DFT results

| compound | space group | case | method | remark | result | measured |
|---|---|---|---|---|---|---|
| Al2NP | R3m | - | TM | - | volume 14.8 Å³ per atom | - |
| ilmenite-type CaSnO$_{3}$ | - | +1.5% shear strain between [0001] and [1-100] | LMBJ | doubtful | hole mass (harmonic mean over directions) 2.640 m_e | - |
| monoclinic K$_{2}$In$_{2}$S$_{3}$Te | C2 | - | HSE06 | - | calculated band gap 2.80 eV | - |
| 3C-Ag | - | +0.75% biaxial strain in the (111) plane | MS-PBEl | doubtful: the k-mesh, or the interpolation on it, may be too coarse | volume 17.3 Å³ per atom | unstrained Ag (Fm-3m): volume = 17.06 Å³/atom (diffraction) |
| monoclinic BaCaMn$_{4}$As$_{4}$ | Pm | -1% biaxial strain in the (001) plane | r²SCAN | doubtful: the result may have an error that comes from the set-up or the analysis | magnetic moment 0.01 μB per atom | - |
| trigonal Hf$_{2}$Zr$_{2}$S$_{7}$Se | P3m1 | +2% uniaxial strain along [0001] | HSE12 | - | calculated smallest direct gap 2.140 eV | - |
| trigonal SnPt$_{2}$S$_{2}$Se$_{4}$ | P3m1 | +0.75% uniaxial strain along [0001] | r2SCAN+D3(BJ) | - | lattice constant a 3.697 Å; lattice constant c 16.69 Å; density 7.471 g/cm³; mean distance to the nearest neighbour 2.525 Å; shortest distance from S to its first shell of neighbours 2.432 Å; longest distance from S to its first shell of neighbours 2.589 Å | - |
| tetragonal Pb$_{4}$CdSeTe$_{4}$ | I4/mmm | - | LDA | - | calculated smallest direct gap 0.825 eV | - |
| orthorhombic Y$_{2}$Ni$_{2}$Si | Immm | - | LDA | - | calculated band gap 0.00 eV | - |
| trigonal Mg$_{3}$Zn$_{3}$Se$_{4}$Te$_{2}$ | P3m1 | on the lattice of Mg3Cd3Se4Te2 | PET-OMAD-S+D3(BJ) (machine-learned potential) | - | elastic constant C44 10.74 GPa; Poisson's ratio (Hill average) 0.294; longitudinal speed of sound in a polycrystal 3.586 km/s; transverse speed of sound in a polycrystal 1.938 km/s; elastic Debye temperature 211.5 K | - |
| MgCd2Te3 | C2 | - | HISS+SOC | - | electron effective mass 0.12 electron masses | - |
| orthorhombic La$_{4}$GeSi$_{3}$ | Pmm2 | -0.75% biaxial strain in the (001) plane | r²SCAN | - | density of states within about 0.2 eV of the Fermi level 0.852 states/eV per atom; energy relative to the unstrained cell 1.258 meV/atom; mean in-plane stress, positive in tension -1.070 GPa | - |
| tetragonal Cd$_{2}$AuGaSe$_{4}$ | I-42m | - | PET-MAD-S 1.6 (machine-learned potential) | without LO-TO splitting | highest zone-center phonon 231 cm⁻¹ | - |
| rhombohedral InGaMgO$_{4}$ | R3m | - | SevenNet-l3i5 (machine-learned potential) | - | volume 12.1 Å³ per atom | - |
| orthorhombic Y$_{2}$GaAl$_{4}$Si | Amm2 | -0.75% biaxial strain in the (001) plane | r²SCAN | - | volume 18.9 Å³ per atom | - |
| tetragonal In$_{5}$GaTe$_{8}$ | I-4 | - | MACE-MPA-0 (machine-learned potential) | without LO-TO splitting | highest zone-center phonon 181 cm⁻¹ | - |